| crystal | symmetry | system | method | remark | result | observed |
|---|---|---|---|---|---|---|
| HgSiN2 | R-3m | at 2.5 GPa | PET-MAD-S 1.6 (machine-learned potential) | - | relative enthalpy ΔH vs. the I-42d polymorph 500.7 meV/atom | - |
| CaPCl | I4mm | - | PET-OMat-S (machine-learned potential) | - | lowest zone-center optical phonon frequency (negative if imaginary) -70.92 cm^-1 | - |
| orthorhombic In2TeS | #40 | under an applied pressure of 6 GPa | LDA | - | a 6.562 Å; b lattice parameter 10.65 Å; c-axis lattice parameter 10.61 Å; density 6.976 g/cm3; average nearest-neighbor distance ⟨dNN⟩ 2.704 Å; shortest In nearest-neighbour distance 2.472 Å | - |
| zinc-blende InP | - | uniaxial [111] strain of -2% | GFN1-xTB (tight binding) | - | ΔE vs. the undeformed cell 2.836 meV/atom; axial stress under uniaxial loading (tensile positive) -1.707 GPa | - |
| beta-Hg2MoO4 | - | uniaxial [001] strain of +0.8% | HSE06@PBE | doubtful: the k-points may have missed a band edge, or a crossing of bands | calculated electronic band gap 2.92 eV | - |
| orthorhombic Fe4Co3Pt | #65 | uniaxial [010] strain of +2% | PBEsol | - | average volume per atom 11.7 Å^3/atom | - |
| HfSnS4 | - | free-standing 2D crystal, uniaxial strain εxx = +3%, x ∥ shortest lattice vector | LDA | - | ΔE vs. the undeformed cell 7.446 meV/atom; uniaxial membrane stress (negative in compression) 2.125 N/m | - |
| monoclinic SrCr4O7 | #15 | - | PBE+U | - | E_form -2.21 eV per atom | - |
| SnPbSSe | R3m | - | PBEsol | without LO-TO splitting | maximum zone-center phonon frequency (no LO-TO splitting) 185 cm^-1 | - |
| hexagonal TiReS2Se2 | #187 | -0.75% (0001) biaxial strain | LAK | - | density of states within about 0.2 eV of the Fermi energy 0.451 states/eV per atom; spin polarization near the Fermi level 96.40 % | - |
| monoclinic Hf2Zr3Ti3N8 | #10 | - | PBEsol | - | E_form -1.93 eV per atom | - |
| orthorhombic HfZrTi2O8 | #25 | strained +1.5% in shear between [001] and [010] | r²SCAN+D3(BJ)-ATM | - | calculated electronic band gap 2.45 eV | - |
| monoclinic HfTi2N3 | #12 | - | r²SCAN+SOC | - | average volume per atom 10.2 Å^3/atom | - |
| Ni8CO | P4/mmm | +2% uniaxial strain along [001] | PBEsol | - | a 3.682 Å; c-axis lattice parameter 7.530 Å; density 8.095 g/cm3; average nearest-neighbor distance ⟨dNN⟩ 1.984 Å; shortest C nearest-neighbour distance 1.809 Å; longest C bond length in the first coordination shell 1.841 Å | - |
| Li2O | Pn-3m | - | PBEsol | - | lowest zone-center optical phonon frequency (negative if imaginary) -75.50 cm^-1 | - |
| Hf4CN3 | Pm-3m | at 7.5 GPa | r2SCAN | - | average volume per atom 11.5 Å^3/atom | - |
| trigonal InBNAs | #156 | - | rev-vdW-DF2 | - | average volume per atom 16.1 Å^3/atom | - |
| monoclinic Ge2COS | #9 | +0.75% (001) biaxial strain | MS2 | - | me* 0.35 mₑ | - |
| trigonal SnMoS2Se2 | #156 | - | optB88-vdW | - | density of states within about 0.2 eV of the Fermi energy 0.248 states/eV per atom | - |
| ScNbC2 | R-3m | +1% biaxial strain in the (0001) plane | PBE | - | a 3.234 Å; c-axis lattice parameter 15.82 Å; density 5.625 g/cm3; average nearest-neighbor distance ⟨dNN⟩ 2.265 Å; shortest C nearest-neighbour distance 2.244 Å; longest C bond length in the first coordination shell 2.330 Å | - |
| hexagonal Na3Sb | P63/mmc | +1.6% biaxial strain in the (0001) plane | PBEsol | - | calculated electronic band gap 0.38 eV | Na3Sb (hexagonal, Na3As type, P63/mmc): band gap 1.1 eV (n-type) |
| tetragonal FePdCo2 | #139 | -1.2% (001) biaxial strain | WC | - | density of states within about 0.2 eV of the Fermi energy 0.995 states/eV per atom; mean magnitude of the group velocity on the Fermi surface 3.111 10⁵ m/s; spin polarization near the Fermi level -70.28 %; max. atomic spin moment ms 2.790 Bohr magnetons | - |
| wurtzite ZnO | #186 | - | PBE+D3(BJ) | - | bulk modulus K 138 GPa | bulk modulus 141.1 GPa (zincite, adiabatic) |
| monoclinic HfO2 | P21/c | - | PBEsol | - | density 10.20 g/cm3; average nearest-neighbor distance ⟨dNN⟩ 2.071 Å; a 5.096 Å; b lattice parameter 5.177 Å; c-axis lattice parameter 5.271 Å; lattice angle β of the conventional cell 99.62 ° | density 10.108 g/cm³ (monoclinic, baddeleyite type, 298 K, X-ray density), a = 5.117, b = 5.175, c = 5.291 Å (on the paper's own axes) |